At the LDA level, Au3In3N2Sb2 (P4mm) shows a D(E) averaged from about 0.2 eV below to about 0.2 eV above E_F of 0.421 states/eV per atom. Measurements on Na2Si2O5 (monoclinic, P21/c) find a density of 2.6 g/cm³. At the PBE level, Na2Si2O5 (Ccc2) shows a density ρ of 2.361 g/cm3, a mean NN distance of 1.780 Å, a unit cell dimension a of 6.479 Å, a b-axis length of 15.73 Å, a c-axis length of 5.027 Å and an average nearest-neighbor distance at the 4-coordinate Na site of 2.351 Å. At the PBEsol level, Co2Pd (Immm) (+1.5% biaxial strain in the (001) plane) shows a unit cell dimension a of 2.628 Å, a b-axis length of 3.548 Å, a c-axis length of 7.803 Å, a density ρ of 10.24 g/cm3, a mean NN distance of 2.505 Å and a minimum first-shell distance around Pd of 2.530 Å. At the PBE+D2 level, ordered Mg0.5Cd0.5Te (P-4m2) shows a volume per atom of 34 Å³/atom. At the LDA level, SnSiO4 (Cmmm) (+6.75% shear strain between [001] and [010]) shows a lowest zone-center optical phonon frequency (negative if imaginary) of 133.3 cm-1, a relative permittivity ε_r (electronic contribution, averaged over directions) of 4.048 and a mean long-wavelength refractive index of 2.012. At the LDA level, SnCdSeTe (Cm) (on the lattice of SnGeSeTe) shows a D(E) averaged from about 0.2 eV below to about 0.2 eV above E_F of 0.167 states/eV per atom. According to HSE06, YMoSe3 (P3m1) has a maximum local spin moment of 1.827 μB. According to MACE-MPA-0 (machine-learned potential), TiTaO4 (Cmmm) has a volume per atom of 11 Å³/atom. At the PBEsol level, InGaAl2N4 (P3m1) shows a calculated VBM–CBM gap of 1.0 eV. At the PET-OMat-S (machine-learned potential) level, CaZrPt4 (F-43m) shows a lowest zone-center optical phonon frequency (negative if imaginary) of 13.29 cm-1. According to MACE-MPA-0 (machine-learned potential), BaPbZr2O6 (Pmm2) has a bulk modulus B_0 of 137 GPa. At the TPSS level, BaSb2 (P6/mmm) shows an enthalpy of formation of -0.7 eV/atom. At the MACE-MPA-0+D3(BJ) (machine-learned potential) level, KBiHfTiO6 (F-43m) shows a lowest zone-center optical phonon frequency (negative if imaginary) of -233.5 cm-1. According to rVV10, BN (P6_3/mmc) (-0.5% biaxial strain in the (0001) plane) has an elastic strain energy of 1.539 meV atom⁻¹ and an average in-plane normal stress (+ tensile, − compressive) of -5.374 GPa. At the MEAM (force field) level, MnCoNi2 (Pmmm) (+1.5% biaxial strain in the (010) plane, other dimensions held) shows an elastic strain energy of 5.855 meV atom⁻¹ and an average in-plane normal stress (+ tensile, − compressive) of 5.325 GPa. At the PBEsol level, MgCaZnO3 (P3m1) shows a lowest zone-center optical phonon frequency (negative if imaginary) of 72.31 cm-1. At the LAK level, a two-dimensional crystal of ordered Zr0.25Hf0.75S2 shows an ionisation energy of 6.9 eV. At the r2SCAN level, ZrSi5Ge6 (C2) shows a volume per atom of 23 Å³/atom. According to PBE, VNiAg (Imm2) has a Fermi-level density of states of 0.805 states/eV per atom and a Fermi-surface average of v_F of 2.876 10⁵ m/s. At the rigid-ion Morse (force field) level, ZnSnO3 (R-3) (on the lattice of ZnGeO3) shows a Hill shear modulus of 108.5 GPa, a Young's modulus E in the Hill approximation of 292.9 GPa, a single-crystal elastic constant C11 of 477.7 GPa, a single-crystal elastic constant C12 of 280.8 GPa, a single-crystal elastic constant C13 of 244.3 GPa and a single-crystal elastic constant C33 of 439.7 GPa. When unstrained NbP (I41md) is measured, the highest zone-centre phonon is 391 cm⁻¹ (single crystal, Raman at room temperature). According to PET-OMAD-S (machine-learned potential), NbP (I4_1md) (+1.6% biaxial strain in the (001) plane, other dimensions held) (remark: without LO-TO splitting) has a highest optical phonon frequency at Γ of 351 cm-1. According to r2SCAN, TaNbAsP (Cm) (-1.2% uniaxial strain along [010]) has a d_max from P to its first coordination shell of 2.572 Å and a strain averaged over the two transverse directions of 0.390 %. At the r2SCAN level, PbZnSSe (P6_3mc) (on the lattice of PbCdSSe) shows an orientationally averaged effective hole mass (harmonic average) of 0.628 m_0. At the PBE level, LiVAsO5 (Pnma) (+1.5% uniaxial strain along [100]) shows a maximum local spin moment of 0.957 μB, an elastic strain energy of 0.248 meV atom⁻¹ and an applied uniaxial stress (σ > 0 for tension) of 0.690 GPa. According to revPBE, ZrHf3Si2Ge2 (Pm) has an enthalpy of formation of -0.7 eV/atom. According to PBEsol, TaC (Fm-3m) (on the lattice of PaC) (remark: without LO-TO splitting) has a highest optical phonon frequency at Γ of 73 cm-1. According to PBEsol, ordered W0.75Mo0.25C (Imm2) (-0.75% uniaxial strain along [100]) has a unit cell dimension a of 2.877 Å, a b-axis length of 11.30 Å, a c-axis length of 5.026 Å, a density ρ of 14.14 g/cm3, a mean NN distance of 2.183 Å and a minimum first-shell distance around C of 2.181 Å. According to LDA, B3Sb2As (Imm2) has an orientationally averaged effective hole mass (harmonic average) of 0.233 m_0. According to PW91, ordered HgSe0.5Te0.5 (R-3m) has a D(E) averaged from about 0.2 eV below to about 0.2 eV above E_F of 0.572 states/eV per atom and a Fermi-surface average of v_F of 6.452 10⁵ m/s. At the PBEsol level, PtPdNi2Ge4 (Pm) shows a D(E) averaged from about 0.2 eV below to about 0.2 eV above E_F of 0.281 states/eV per atom. At the PBE level, Pb2NbTiO6 (P4/mmm) (remark: without LO-TO splitting) shows a highest optical phonon frequency at Γ of 588 cm-1. At the r2SCAN level, AuCrS2 (P-3m1) (remark: doubtful: it includes the strain energy of another functional's geometry) shows an enthalpy of formation of -0.4 eV/atom.